compound, space group, system, method, result, experiment
tetragonal SrPbSe2, "P4/mmm, tetragonal", -, r²SCAN, lattice parameter a 4.403 Å; c-axis lattice parameter 6.218 Å; density 6.235 g/cc; mean nearest-neighbor separation 3.109 Å, -
rhombohedral ordered AlP0.4As0.4Sb0.2, "R3m, rhombohedral", -, r²SCAN, lattice parameter a 4.024 Å; c-axis lattice parameter 49.46 Å; density 3.365 g/cc; mean nearest-neighbor separation 2.431 Å, -
rhombohedral Al7P2As3Sb2, "R3m, rhombohedral", -, r²SCAN, lattice parameter a 4.071 Å; c-axis lattice parameter 70.04 Å; density 3.563 g/cc; mean nearest-neighbor separation 2.460 Å, -
tetragonal K3InBr4, "I4/mmm, tetragonal", "biaxial ε∥ = +3.6%, (001) plane", r²SCAN, lattice parameter a 6.846 Å; c-axis lattice parameter 13.12 Å; density 2.980 g/cc; mean nearest-neighbor separation 3.278 Å; shortest In–X distance (X in the first shell) 3.288 Å; first-shell In bond distance (max.) 3.423 Å, -
rhombohedral BSiPN4, "R3, rhombohedral", -, r²SCAN, lattice parameter a 4.579 Å; c-axis lattice parameter 13.55 Å; density 2.549 g/cc; mean nearest-neighbor separation 1.494 Å; shortest B–X distance (X in the first shell) 1.445 Å; first-shell B bond distance (max.) 1.445 Å, -
cubic Co3InN, "Pm-3m, cubic", -, r²SCAN, lattice parameter a 3.821 Å; density 9.096 g/cc; mean nearest-neighbor separation 2.069 Å; mean separation ⟨d⟩ between nitrogen and its 6 closest neighbors 1.911 Å, a = 3.854 Å (powder diffraction)
monoclinic Sr2Hf3O8, "C2/m, monoclinic", -, HSE, lattice parameter a 11.86 Å; unit cell dimension b 6.519 Å; c-axis lattice parameter 5.457 Å; density 7.054 g/cc; mean nearest-neighbor separation 2.126 Å; β (conventional cell) 110.7 °, -
tetragonal MgBeSn2P4, "I-4, tetragonal", -, r²SCAN, lattice parameter a 5.611 Å; c-axis lattice parameter 11.34 Å; density 3.670 g/cc; mean nearest-neighbor separation 2.331 Å, -
orthorhombic Mg2Cd5Te7, "Imm2, orthorhombic", -, GGA-PBEsol, lattice parameter a 4.590 Å; unit cell dimension b 32.04 Å; c-axis lattice parameter 6.459 Å; density 5.257 g/cc; mean nearest-neighbor separation 2.796 Å; mean separation ⟨d⟩ between magnesium and its 4 closest neighbors 2.787 Å, -
trigonal ordered GaP0.5As0.5, "P3m1, trigonal", "biaxial ε∥ = +0.5%, (0001) plane", r²SCAN, lattice parameter a 3.936 Å; c-axis lattice parameter 6.451 Å; density 4.708 g/cc; mean nearest-neighbor separation 2.392 Å; shortest P–X distance (X in the first shell) 2.372 Å; first-shell P bond distance (max.) 2.396 Å, -
triclinic ordered InSe2.5S0.5, "P1, triclinic", -1% uniaxial deformation along [001], r²SCAN+D3(BJ), lattice parameter a 4.040 Å; unit cell dimension b 6.890 Å; c-axis lattice parameter 8.819 Å; density 4.885 g/cc; mean nearest-neighbor separation 2.430 Å; shortest In–X distance (X in the first shell) 2.475 Å, -
tetragonal TaPd2Al, "P4/mmm, tetragonal", -, r²SCAN, lattice parameter a 2.887 Å; c-axis lattice parameter 7.229 Å; density 11.60 g/cc; mean nearest-neighbor separation 2.663 Å; shortest Al–X distance (X in the first shell) 2.596 Å; first-shell Al bond distance (max.) 2.887 Å, -
NiAl4, R-3m, -, r²SCAN, lattice parameter a 2.789 Å; c-axis lattice parameter 32.22 Å; density 3.824 g/cc; mean nearest-neighbor separation 2.591 Å, -
orthorhombic AlO, "Immm, orthorhombic", -, r²SCAN, lattice parameter a 3.255 Å; unit cell dimension b 3.711 Å; c-axis lattice parameter 8.303 Å; density 2.846 g/cc; mean nearest-neighbor separation 1.888 Å; mean separation ⟨d⟩ between aluminum and its 4 closest neighbors 1.919 Å, -
HfS2, R-3m, at 1 GPa, HSE06+D3, lattice parameter a 3.603 Å; c-axis lattice parameter 17.84 Å; density 6.027 g/cc; mean nearest-neighbor separation 2.526 Å; shortest Hf–X distance (X in the first shell) 2.526 Å; first-shell Hf bond distance (max.) 2.526 Å, HfS2 (P-3m1) at ambient pressure: density 6.03 g/cm³
Cd3ZnS3Te, Pm, +0.5% biaxial strain in the (010) plane, HSE, lattice parameter a 6.879 Å; unit cell dimension b 4.203 Å; c-axis lattice parameter 7.305 Å; density 4.925 g/cc; mean nearest-neighbor separation 2.492 Å; shortest S–X distance (X in the first shell) 2.342 Å, -
orthorhombic ordered Mg0.5Cd0.25Zn0.25Te0.5Se0.5, "Pmm2, orthorhombic", -, r²SCAN, lattice parameter a 4.343 Å; unit cell dimension b 8.781 Å; c-axis lattice parameter 6.132 Å; density 4.541 g/cc; mean nearest-neighbor separation 2.597 Å, -
tetragonal ordered Mg0.5Cd0.5S, "P-4m2, tetragonal", -, r²SCAN, lattice parameter a 4.086 Å; c-axis lattice parameter 5.739 Å; density 3.481 g/cc; mean nearest-neighbor separation 2.474 Å; smallest separation between any cadmium atom and another atom 2.545 Å, -
Ta3Mo5, Amm2, -, r²SCAN, lattice parameter a 3.196 Å; unit cell dimension b 12.78 Å; c-axis lattice parameter 6.426 Å; density 12.94 g/cc; mean nearest-neighbor separation 2.748 Å, -
tetragonal CaMgIn, "P4/nmm, tetragonal", at 2 GPa, r²SCAN, lattice parameter a 4.412 Å; c-axis lattice parameter 8.183 Å; density 3.736 g/cc; mean nearest-neighbor separation 3.068 Å, -
BeZn3Te4, P3m1, -, r²SCAN, lattice parameter a 4.233 Å; c-axis lattice parameter 13.98 Å; density 5.478 g/cc; mean nearest-neighbor separation 2.573 Å, -
rhombohedral Ga, "R-3m, rhombohedral", -, r²SCAN, lattice parameter a 7.000 Å; density 5.343 g/cc; mean nearest-neighbor separation 2.519 Å; shortest Ga–X distance (X in the first shell) 2.410 Å; first-shell Ga bond distance (max.) 2.689 Å, Ga (Cmce): density 5905 kg/m³ (298 K)
tetragonal Zr3Se2, "I4/mmm, tetragonal", -, r²SCAN+D3(BJ), lattice parameter a 3.619 Å; c-axis lattice parameter 16.38 Å; density 6.681 g/cc; mean nearest-neighbor separation 2.751 Å; mean separation ⟨d⟩ between selenium and its 5 closest neighbors 2.751 Å, -
tetragonal DyTi2Co2, "I4/mmm, tetragonal", -1.5% uniaxial deformation along [100], GGA-PBEsol, lattice parameter a 4.063 Å; density 7.715 g/cc; mean nearest-neighbor separation 2.486 Å, -